Computed values

[PBE] bcc Fe(001) surface (Im-3m), thickness t = 12.7 Å: mean distance to the nearest neighbour = 2.455 Å, distance between the film's outermost nuclei = 11.40 Å, shortest distance between two atoms = 2.446 Å
[LDA] rock-salt MgS (Fm-3m), neutral S vacancy, Mg-rich environment, 32 atoms per supercell (remark: doubtful: it includes the strain energy of another functional's geometry): formation energy = 1.36 eV
[r2SCAN] Fe2Co, (010) film, about 8 Å thick ({110} on the underlying cubic axes), with Ru for the outermost Fe: theoretical band gap = 0.00 eV
[HSE06@PBE] GeBrI (P3m1), isolated sheet, layer count 1 (remark: doubtful): electron affinity = 3.33 eV
[RPBE] NiFe (P-6m2): net magnetic moment = 1.59 μB per atom [lab value: Fe0.5Ni0.5 (alloy, Fm-3m): saturation moment per atom 1.65 μB (magnetisation)]
[LDA] PdAuSn8 (C222) (remark: doubtful: it includes the strain energy of another functional's geometry): formation energy = -0.18 eV per atom
[LAK] Sn2Ge2SeS7, isolated sheet (remark: doubtful: it includes the strain energy of another functional's geometry): energy of mixing from SnGeSe4 and SnGeS4 as such sheets = 0.479 meV/atom
[r2SCAN] 2H-SnS2 (P-3m1), isolated sheet, thickness of 2 layers: electron affinity = 5.21 eV [lab value: SnS2 (P-3m1): electron affinity 4.2 eV]
[PBE] InAlS3 (R-3), I substituting for S, 1 in 18: lattice constant a = 6.392 Å
[r²SCAN+rVV10] Zr8N5 (P-4m2), Sn substituting for Zr (site 1 of 4), 6.25% Sn: density of states within about 0.4 eV of the Fermi level = 0.462 states/eV per atom
[PBEsol] Li2TaNbO6 (R3), neutral Ta vacancy, 40-atom cell: net spin moment of the cell = 5 μB, largest spin moment on one atom = 0.820 μB
[PBE+D3(BJ)] W2Mo2S7Se (Cm), Sb substituting for W (site 2 of 2), 1 in 4 (remark: doubtful): net spin moment of the cell = 0.118 μB, largest spin moment on one atom = 0.018 μB
[PBE] La2YLuO6 (lanthanum yttrium lutetium oxide) (P3m1) (remark: doubtful): hole mass (harmonic mean over directions) = 1.216 m_e
[MACE-MPA-0 (machine-learned potential)] NbC (niobium carbide) (F-43m), (110) slab, thickness t = 8.5 Å: surface energy = 1.79 J/m² [lab value: NbC (Fm-3m): mean surface energy 2.35 J/m²]
[PBEsol] L12 Co3Ti(111) surface (Pm-3m), thickness t = 6.1 Å: mean distance to the nearest neighbour = 2.472 Å, distance between the film's outermost nuclei = 4.038 Å, shortest distance between two atoms = 2.469 Å
[PBE] Cd2HgSeTe2(100) surface (I-4m2), thickness t = 4.6 Å: electron affinity = 3.79 eV
[LDA] NbTaAl2Pb4O12 (I4/mmm) (remark: doubtful: it includes the strain energy of another functional's geometry): energy of mixing from Pb2AlTaO6 and Pb2AlNbO6 in the P4/mmm structure = 0.108 meV/atom
[r²SCAN+D3(BJ)] Ga3In3Se5Te (Cm): theoretical smallest direct gap = 1.001 eV
[PBEsol] Sn2VS2Se4 (C2/m), isolated sheet, layer count 1: density of states within about 0.2 eV of the Fermi level = 0.540 states/eV per atom, spin polarisation near the Fermi level = 62.14 %, largest spin moment on one atom = 1.249 μB
[PBEsol] TaNbC (P3m1), (11-20) surface, 7.8 Å film: surface energy = 3.53 J/m²
[HSE06@PBE] vacancy-ordered double perovskite SnCs2Cl6(110) surface, thickness t = 11.0 Å: ionization potential = 8.17 eV
[PBE] Al6CuPtNi2Co2 (Pmm2) (remark: doubtful: it includes the strain energy of another functional's geometry): formation energy = -0.57 eV per atom
[r2SCAN] Be2Cd2HgTe5 (beryllium cadmium mercury telluride) (R3m): mean electron effective mass = 0.12 electron masses
[LDA] Mo2SSeTe2 (P3m1): theoretical gap between filled and empty levels = 0.182 eV, theoretical widest gap near the Fermi level = 0.204 eV